hexagonal Gd2O3 (P-3m1), biaxially strained by -3.6% in the (10-10) plane, cell otherwise fixed; rigid-ion Morse (force field) (remark: without LO-TO splitting); top optical phonon 541 cm⁻¹ [expt.: unstrained Gd2O3 (Ia-3): highest zone-centre phonon 569 cm⁻¹ (powder, Raman)]
KC2N2Br (C2/m); HSE06; computed band gap 6.73 eV
WMoS4 (P-6m2), +4.5% biaxial strain in the (0001) plane; r²SCAN+D3(BJ); volume 19.3 Å³ per atom
CaZrGeO5 (C2/c), -1.6% biaxial strain in the (001) plane; r²SCAN (remark: without LO-TO splitting); top optical phonon 867 cm⁻¹
WLiRbO4 (I-4); r²SCAN; static permittivity 5.1
GaTa2Si (R3m); r²SCAN; density 10.98 g/cm³; mean distance to the nearest neighbour 2.541 Å; lattice constant a 3.452 Å; lattice constant c 20.21 Å; mean distance from the Si site to its 6 nearest neighbours 2.479 Å
Ba4GeAs (P4/mmm); GGA-PBEsol; volume 39.6 Å³ per atom
La2Ag2ON3 (Pm); HSE06; density of states within about 0.2 eV of the Fermi level 0.116 states/eV per atom; shear modulus (Hill average) 45.49 GPa; Young's modulus (Hill average) 116.5 GPa; Poisson's ratio (Hill average) 0.280; longitudinal speed of sound in a polycrystal 4.465 km/s; transverse speed of sound in a polycrystal 2.469 km/s
B2NP (R3m); GGA-PBEsol; shear modulus (Hill average) 177.5 GPa; Young's modulus (Hill average) 420.9 GPa; elastic constant C11 426.3 GPa; elastic constant C12 110.2 GPa; elastic constant C13 86.42 GPa; elastic constant C33 606.0 GPa
Cu3PTe4 (P-43m); HSE03; density of states within about 0.2 eV of the Fermi level 0.241 states/eV per atom
AuKSe2O8 (P-1); TASK (remark: doubtful); hole mass (harmonic mean over directions) 4.797 m_e
TlAg2PO4 (I-42m); SevenNet-l3i5+D3(BJ) (machine-learned potential); volume 15.1 Å³ per atom
ordered In0.25Ga0.75P0.25Sb0.5As0.25 (Pmm2); vdW-DF3-opt1; energy of mixing from InGa3PAs3 and InGa3PSb3 in the Pmm2 structure 28.85 meV/atom
Mg2In (I4/mmm); OFR2; energy of formation -0.06 eV per atom
ZrSi3C4 (P-4m2); r²SCAN; computed band gap 0.81 eV
LiGeNO (R3m); GGA-PBEsol (remark: without LO-TO splitting); top optical phonon 779 cm⁻¹